Calculated properties

[GGA-PBE] Bi3Te2Se in P-3m1 (remark: doubtful: it includes the strain energy of another functional's geometry): energy of formation = -0.2 eV per atom
[LDA] Al2YLaO6 in R32: energy of formation = -3.8 eV per atom
[RPBE] WTiCN in R3m: energy of formation = -0.6 eV per atom
[r²SCAN] CoAgCaAs2 in I-4m2 (remark: doubtful: it includes the strain energy of another functional's geometry): energy of formation = -0.4 eV per atom
[SevenNet-l3i5 (machine-learned potential)] Ir2CoRh in C2/m (remark: not the ground state): energy of formation = 0.0 eV per atom
[PET-MAD-S 1.6 (machine-learned potential)] Al3Zr2C4 in P6_3/mmc: energy of formation = -0.6 eV per atom
[r²SCAN] AgNaS in I4/mmm: energy of formation = -0.7 eV per atom
[LDA] NiCo2Si6 in P-3m1: energy of formation = -0.6 eV per atom
[GGA-PBEsol] TiZrHf2O8 in I-42m: energy of formation = -3.5 eV per atom
[GGA-PBE] CrYGe2 in Cmcm (remark: doubtful: it includes the strain energy of another functional's geometry): energy of formation = -0.3 eV per atom
[GGA-PBEsol] Hg6S5Se in P-3m1: energy of formation = -0.1 eV per atom
[LDA] 4H-SiC in P63mc, started as P63mc (remark: doubtful: it includes the strain energy of another functional's geometry): energy of formation = -0.3 eV per atom [experiment: formation enthalpy = -66.6 kJ/mol (4H)]
[PET-OMat-S (machine-learned potential)] AlGaIn2Sb4 in R3m: energy of formation = -0.1 eV per atom
[LDA] Cd2SSe in P4/nmm: energy of formation = -0.5 eV per atom
[PBE+D3(BJ)] Na2CdSnO4 in P-6m2 (remark: doubtful: it includes the strain energy of another functional's geometry): energy of formation = -1.4 eV per atom
[PET-OMat-S (machine-learned potential)] AgCo4Fe2Si in R-3m: energy of formation = -0.1 eV per atom
[r²SCAN] Al2Ga3InN6 in P3m1: energy of formation = -0.8 eV per atom
[PET-OMAD-S (machine-learned potential)] TiHf in R-3m: energy of formation = 0.1 eV per atom
[rSCAN] Sn9Si7 in Pm (remark: doubtful: it includes the strain energy of another functional's geometry): energy of formation = 0.2 eV per atom
[GGA-PBEsol] TaSbSe5 in I4mm: energy of formation = 0.1 eV per atom
[GGA-PBE] Ge2Si in C2/m: energy of formation = 0.0 eV per atom
[SevenNet-l3i5 (machine-learned potential)] Sn2Cu3Ni3 in R-3m: energy of formation = -0.1 eV per atom
[MACE-MPA-0+D3(BJ) (machine-learned potential)] Al2Ge4O11 in P-1: energy of formation = -2.2 eV per atom
[LDA] Ta2LiNaO6 in R32 (remark: doubtful: it includes the strain energy of another functional's geometry): energy of formation = -3.0 eV per atom
[WC] ScAlP2 in P3m1: energy of formation = -0.7 eV per atom
[SCAN] KNbO3 in P4mm: energy of formation = -2.7 eV per atom [experiment: KNbO3 (orthorhombic perovskite, Amm2): formation enthalpy = -1336 kJ/mol (powder, 298 K, oxide melt solution calorimetry with thermochemical cycle)]
[TPSS] ZrHfCN in R3m (remark: doubtful: it includes the strain energy of another functional's geometry): energy of formation = -1.5 eV per atom
[GGA-PBEsol] Mn2Ag2AsSb in P4mm: energy of formation = 0.2 eV per atom
[RPBE] Nb3NaK2O9 in P3m1 (remark: doubtful: it includes the strain energy of another functional's geometry): energy of formation = -2.4 eV per atom
[vdW-DF-cx] Zr3W3Al2C4 in P3m1: energy of formation = -0.5 eV per atom
[GGA-PBEsol] CrWN2 in P-62m: energy of formation = -0.6 eV per atom
[rev-vdW-DF2] WMo2VS8 in Imm2: energy of formation = -1.0 eV per atom